Simulation summary

PET-OMat-S (machine-learned potential) predicts that fluorite-type PtSn2 (Fm-3m) (+0.75% biaxial strain in the (111) plane) has an average volume per atom of 23 Å³ per atom. Experimentally, unstrained PtSn2 (Fm-3m) has a volume of 22.25 Å³/atom (diffraction).